Computed values

Crystal & Symmetry & System & Functional & Remark & Result & experimental value \\
\hline
cubic TiSrO$_{3}$ & Pm$\bar{3}$m & neutral $\mathrm{Li_{i}}$ defect, 40-atom supercell, referenced to the pure elements & MACE-MPA-0 (machine-learned potential) & - & formation energy 0.55 eV & - \\
Hf3Co2Si3 & Cmcm & - & rev-vdW-DF2 & - & DOS near E$_{F}$ (about ±0.4 eV) 0.721 states/eV per atom & - \\
Ga$_{2}$InAlSb$_{4}$ & Pm & - & PBEsol+D3(BJ) & doubtful: it includes the strain energy of another functional's geometry & enthalpy of mixing ΔH$_{mix}$ from the Pmn21 end members InGaSb$_{2}$ and AlGaSb$_{2}$ 3.110 meV/atom & - \\
ordered Mg$_{0.2}$Zn$_{0.8}$O & C2/m & (100) surface, 4.3 Å slab & DFT (r2SCAN) & - & surface formation energy 2.18 J/m^2 & - \\
WSSe & P$\bar{3}$m1 & - & PBE0@PBE & - & theoretical bandgap energy 1.80 eV & WSSe (P3m1): optical gap = 1.89 eV (film, 1 layer, 4 K, reflectance contrast and photoluminescence) \\
rock-salt MgS & - & - & DFT-PBEsol & - & volume per atom 17.4 Å^3/atom & volume = 17.61 Å³/atom (diffraction) \\
ZrSi2 & Fddd & - & DFT-PBE & - & DOS near E$_{F}$ (about ±0.2 eV) 0.343 states/eV per atom & - \\
NbWO$_{4}$ & Cmmm & (010) surface, 14.1 Å slab & DFT-PBE & - & surface formation energy 1.00 J/m^2 & - \\
Ge$_{2}$Sb$_{2}$Se$_{2}$S$_{3}$ & Cm & - & DFT-PBE & - & calculated density 4.603 g/cm^3; mean nearest-neighbour (NN) spacing 2.557 Å; cell parameter a 12.89 Å; b-axis length 5.559 Å; c 9.088 Å; conventional-cell β 134.6 ° & - \\
Ti$_{2}$ZrHfO$_{8}$ & Imm2 & $\mathrm{Al_{Ti}}$ defect (site 2 of 2), 25% Al-doped & hybrid DFT (HSE06) & doubtful & total spin magnetic moment of the cell 0.999 Bohr magnetons & - \\
SnCs$_{2}$I$_{6}$ & Fm$\bar{3}$m & (111) surface, 13.9 Å slab & PBE0@PBE & - & ionisation energy 6.81 eV & SnCs2I6 (Fm-3m): ionisation energy = 5.94 eV (powder, 300 K, UPS) \\
TaZrC$_{2}$ & R$\bar{3}$m & - & DFT-PBE & - & DOS near E$_{F}$ (about ±0.4 eV) 0.273 states/eV per atom & - \\